First-principles data

Formula & Symmetry & System & Method & Mean atomic volume [A^3/atom] & experiment \\
\hline
trigonal ScAlN2 & P3m1 & -3% (0001) biaxial strain & PET-OMAD-S (machine-learned potential) & 11.9 & - \\
LiF2H & R-3m & -2% biaxial strain in the (0001) plane & PET-OMat-S (machine-learned potential) & 8.5 & - \\
tetragonal EuAu4Sn2 & I4/mcm & - & PBE+U & 23.7 & - \\
YCdInO4 & R3m & at 7.5 GPa & r²SCAN+rVV10 & 14.2 & - \\
tetragonal Cd5SeTe4 & I4/mmm & 1 GPa & DFT (LDA) & 25.3 & - \\
orthorhombic Rb2Pd3Se4 & Fddd & +1% axial strain in the [010] direction & PET-OMat-S+D3(BJ) (machine-learned potential) & 26.3 & - \\
hcp Ag & - & - & revPBE+D3(BJ) & 16.4 & volume = 17.81 Å³/atom (diffraction) \\
PtPdNi2Si4 & Pm & - & RPBE & 14.1 & - \\
trigonal Ga3AlN4 & P3m1 & -1.6% axial strain in the [0001] direction & LAK & 11.3 & - \\
tetragonal Ba2SnZrO6 & P4/mmm & - & DFT-PBEsol & 14.3 & - \\
orthorhombic Th2ZnN3 & Immm & - & DFT-PBEsol & 14.6 & - \\
rhombohedral Ni4GeSi3 & R3 & -1% (0001) biaxial strain & PET-OMat-S (machine-learned potential) & 11.8 & - \\
orthorhombic LaCo5P3 & Cmcm & - & DFT-PBE & 13.2 & - \\
MnTe & Cmc21 & +0.75% uniaxial strain along [010] & PET-OMat-S (machine-learned potential) & 32.4 & unstrained MnTe (P63/mmc): volume = 25.70 Å³/atom (300 K, diffraction) \\
MgRuO3 & R-3 & - & SevenNet-l3i5 (machine-learned potential) & 10.8 & - \\
4H-SiC & - & - & CHGNet 0.3.0 (machine-learned potential) & 10.5 & SiC (R3m): volume = 10.33 Å³/atom (diffraction) \\
trigonal InGaSb2 & P3m1 & - & PET-MAD-S 1.6 (machine-learned potential) & 32.0 & - \\
trigonal WTiS2Se2 & P3m1 & 1.5 GPa & rev-vdW-DF2 & 19.0 & - \\
rock-salt AgCl & Fm-3m & - & DFT-r2SCAN & 21.3 & volume = 21.33 Å³/atom (diffraction) \\
cubic CoPd & Pm-3m & - & CHGNet 0.3.0 (machine-learned potential) & 13.3 & - \\
CsMnF4 & P4/n & - & PBE+U & 17.8 & volume = 17.45 Å³/atom (293 K, diffraction) \\
Ti5CN4 & Immm & -2.4% uniaxial strain along [001] & GFN1-xTB (tight binding) & 9.2 & - \\
monoclinic In4AlN5 & C2/m & -2% (001) biaxial strain & DFT-PBEsol & 11.5 & - \\
rhombohedral MgZn4O5 & R3m & -1.5% (0001) biaxial strain & PET-OMAD-S (machine-learned potential) & 11.6 & - \\